Calculated properties

monoclinic Cs2RbTlF4 (P2/m) / vdW-DF2 / shear modulus (Hill average) 11.93 GPa / Young's modulus (Hill average) 31.34 GPa / Poisson's ratio (Hill average) 0.313 / longitudinal speed of sound in a polycrystal 2.956 km/s / transverse speed of sound in a polycrystal 1.542 km/s
Ca2Nb2O7 (C2/m) / DFT (r2SCAN) (remark: without LO-TO splitting) / highest zone-center phonon 881 cm-1
orthorhombic Pd (palladium) (Cmcm) / BEEF-vdW / volume 15.8 Å³/atom [lab value: Pd (Fm-3m): volume 14.75 Å³/atom (diffraction)]
K2LiScI3Br3 (Cm) / DFT (r2SCAN) / density 3.694 g/cm³ / mean distance to the nearest neighbour 2.887 Å / lattice constant a 10.40 Å / lattice constant b 11.97 Å / lattice constant c 7.484 Å / β of the conventional cell 133.6 °
Hf2ZrIn (P4/mmm) / AM05 / lowest optical phonon at the zone centre (negative if imaginary) 81.02 cm⁻¹
orthorhombic MgIr3 (Imm2), (001)-plane biaxial strain: -2.25% / HSEsol / volume 13.5 Å³/atom
orthorhombic W2IrPt (Pmmm) / DFT-PBEsol / formation energy -0.27 eV/atom
orthorhombic Sr2CuZn (Amm2) / DFT (r2SCAN) / volume 29.9 Å³/atom
tetragonal MgZrN2 (I41/amd), (001)-plane biaxial strain: -3% / PET-MAD-S 1.6 (machine-learned potential) / volume 11.1 Å³/atom
tetragonal Sc2VMoGa2 (P-4m2) / DFT (LDA) / calculated band gap 0.00 eV
tetragonal Y3RuZn2 (P4/mmm) / optB88-vdW / formation energy -0.44 eV/atom
trigonal TiSi5C6 (P3m1) / DFT-PBEsol / elastic constant C13 76.01 GPa / elastic constant C33 481.9 GPa / elastic constant C44 26.67 GPa / Poisson's ratio (Hill average) 0.321
trigonal AlB2P2Sb (P3m1), lattice parameters set to GaB2P2Sb values / HISS (remark: without LO-TO splitting) / highest zone-center phonon 755 cm-1
Mg2Cd2Zn2SeS5 (P1) / DFT (r2SCAN) / formation energy -1.13 eV/atom
Mo3In (P4/mmm) / DFT-PBEsol / density of states within about 0.2 eV of the Fermi level 0.675 states/eV per atom / mean Fermi velocity 3.223 10⁵ m/s / shear modulus (Hill average) 76.87 GPa / Young's modulus (Hill average) 202.6 GPa / elastic constant C11 264.4 GPa / elastic constant C12 165.7 GPa
tetragonal ZrCoNiSi2 (I-4m2), uniaxial strain ∥ [001]: -2% / HISS / volume 13.5 Å³/atom